Simulation summary

Al3B2P3As2 in R3m, rhombohedral, (0001) in-plane biaxial strain of +0.75% by r2SCAN meta-GGA → calculated minimum vertical band gap 0.821 eV
Heusler ScCo2Sn, at 15 gigapascals by HSE06 hybrid DFT → electronic density of states near the Fermi level (within about 0.2 eV) 0.758 states/eV per atom, spin polarization ratio near the Fermi energy -56.16 %, highest spin moment of any atom 1.407 μB; vs measured: ScCo2Sn (Fm-3m) at ambient pressure: ordered moment 0.55 μB (for Co, magnetization at 5 K)
Sc2S in P-3m1, trigonal by SevenNet-l3i5 (machine-learned potential) → E_f -1.2 eV per atom
TiSi2-type RuAl2, (100) in-plane biaxial strain of +0.5% by DFT-LDA (remark: doubtful: the gap is so narrow that the bands may be crossed or inverted) → calculated minimum vertical band gap 1.227 eV
TaTi2Mo3Al2 in C2, monoclinic by HSE06 hybrid DFT → V/N 16 Å³ per atom
Ta2CrFe in Fm-3m, cubic, (001) in-plane biaxial strain of +3% by TM → electronic density of states near the Fermi level (within about 0.2 eV) 0.384 states/eV per atom, avg. Fermi velocity v_F 3.209 10⁵ m/s, E_strain 40.50 meV per atom, mean in-plane normal stress in the tension-positive convention 14.51 GPa
CdY4Zn2Al in R-3m by DFT-LDA (remark: doubtful: it includes the strain energy of another functional's geometry) → E_f -0.4 eV per atom
AgAuCl4 in C2/c, monoclinic, (001) biaxial strain, ε_∥ = +2%, ε_⊥ = 0 by r2SCAN+D3(BJ) → calculated band-gap energy 0.8 eV
Mg4Te7O in R3 by DFT (PBEsol) → E_f -0.7 eV per atom
Al3InP3Sb in Pmm2 by DFT (PBEsol) → E_f -0.3 eV per atom
CaZnBr2 in R-3m, rhombohedral by r2SCAN meta-GGA → volumetric mass density 2.605 g cm⁻³, mean distance to the closest neighbouring atom 3.157 angstrom, cell length a 4.207 angstrom, unit-cell edge length c 33.08 angstrom, average distance from the Zn site to its 8 nearest neighbors 4.140 angstrom
Y2VAsO8 in I-4m2, tetragonal by r2SCAN meta-GGA → cell length a 7.098 angstrom, unit-cell edge length c 6.292 angstrom, volumetric mass density 4.522 g cm⁻³, mean distance to the closest neighbouring atom 1.798 angstrom, average distance between Y and its 8 nearest neighbours 2.364 angstrom
ordered KMg0.5Zn0.5As in P-4m2, tetragonal by r2SCAN meta-GGA → mean phonon thermal conductivity κ_ph at a temperature of 300 K 2.754 W m-1 K-1, phonon thermal conductivity κ_ph in the plane normal to c at 300 K 3.488 W m-1 K-1, c-axis lattice thermal conductivity at 300 K 1.286 W m-1 K-1, direction-averaged lattice contribution to the thermal conductivity at 300 K with every element isotopically pure 2.794 W m-1 K-1
Ta2Ti3N5 in P-6m2 by HSE06 hybrid DFT → total magnetic moment per atom 0.3 μ_B/atom
Li4CuNBrCl in Imm2, orthorhombic, (010) in-plane biaxial strain of +1% by PET-OMat-S+D3(BJ) (machine-learned potential) → V/N 16 Å³ per atom
SrCu3Ag2 in P6/mmm, hexagonal by HSE06 hybrid DFT (remark: doubtful: it includes the strain energy of another functional's geometry) → E_f -0.1 eV per atom
HgPb2Cl4 in C2/m, monoclinic by MACE-MPA-0 (machine-learned potential) (remark: doubtful: it relaxed to a cell whose proportions differ from the given one's by over 8%) → V/N 42 Å³ per atom
Ta4WCr in P4/mmm, tetragonal by PET-OMat-S (machine-learned potential) → bulk elastic modulus 208 GPa
Cu2FeI4 in I-42m by PBEsol+SOC → highest spin moment of any atom 3.235 μB, largest magnitude of the atomic orbital moment μ_L 0.149 μB
V4MoAl in P4/mmm, tetragonal by HISS → lowest zone-centre optic mode frequency (negative when imaginary) 60.69 cm^-1
Ag3PS4 in Pmn21, orthorhombic by HSE06 hybrid DFT → calculated minimum vertical band gap 2.208 eV; vs measured: band gap 2.43 eV (powder, diffuse reflectance)
KGeSb in R3m, rhombohedral by PET-OMat-S (machine-learned potential) → bulk elastic modulus 24 GPa
Sr2Sc3InO8 in Cm, +2.25% biaxial strain in the (100) plane, other dimensions held by DFT (PBEsol) (remark: without LO-TO splitting) → top zone-centre optical mode 605 cm^-1
KGaO2 in I-42d by DFT-LDA → V/N 14 Å³ per atom; vs measured: KGaO2 (Pbca): volume 15.07 Å³/atom (diffraction)
InSnSb in P3m1, trigonal by SCAN+rVV10 → electronic density of states near the Fermi level (within about 0.2 eV) 0.367 states/eV per atom, avg. Fermi velocity v_F 10.05 10⁵ m/s
NbWCN in I41md by r2SCAN meta-GGA → electronic density of states near the Fermi level (within about 0.2 eV) 0.463 states/eV per atom
CaSr2Sb2 in P-3m1 by PET-OMAD-S (machine-learned potential) (remark: without LO-TO splitting) → top zone-centre optical mode 144 cm^-1
CaCuTeF in P4/nmm, tetragonal, (001) in-plane biaxial strain of -0.75% by r2SCAN meta-GGA (remark: without LO-TO splitting) → top zone-centre optical mode 296 cm^-1
ordered Al0.5Ga0.5P0.5As0.25Sb0.25 in Pmm2, orthorhombic by HSE06 hybrid DFT → E_f -0.5 eV per atom
CuSn5 in Cmmm, orthorhombic, keeping the AgSn5 lattice by BEEF-vdW (remark: doubtful: it relaxed to a cell whose proportions differ from the given one's by over 8%) → electronic density of states near the Fermi level (within about 0.2 eV) 0.515 states/eV per atom
TiSnO4 in I41md by MS-B86bl → V/N 12 Å³ per atom
BaAg4As2 in R-3m by HSE06 hybrid DFT → calculated band-gap energy 0.0 eV